DFT results

Co2AlSi2 [P-3m1]; DFT (r2SCAN); net transport spin polarization along the majority-spin direction: 0.00 %; smallest principal plasma frequency: 3.73 eV; max. eigenvalue of the ωp tensor: 4.84 eV; resistivity–MFP product: 14.2 10⁻¹⁶ Ω m²; ρ × λ (best axis): 12.0 10⁻¹⁶ Ω m²; resistivity–mean free path product along the least favorable axis: 22.0 10⁻¹⁶ Ω m²
Ba3Ca4Au4 [Immm]; r2SCAN+rVV10; shear modulus: 10 GPa; elastic modulus (E): 28 GPa
CuInTe2 [I-42d]; r2SCAN+rVV10; atomic volume: 30 Å³/atom; vs observed: volume 29.33 Å³/atom (diffraction)
La3Ir2Ga3 [Cmcm]; DFT (r2SCAN); enthalpy of formation: -0.8 eV/atom
RbCuHfTe3 [Cmcm]; r2SCAN+rVV10; net magnetic moment μ: 0.0 μB/atom
Y2O2(O2) [C2/m]; DFT (r2SCAN); separation between the STH level and the top of the valence band: 2.07 eV; STH binding energy: 0.81 eV
Mg3BN3 [P4/mmm], interstitial bromine; r2SCAN, against HSE06's band edges; energy of the defect's acceptor level (E_VBM = 0): 0.43 eV; depth of the deepest CTL from the closest band edge: 0.43 eV
Ti6ZnSn [P-6m2]; DFT-PBEsol; net magnetic moment μ: 0.0 μB/atom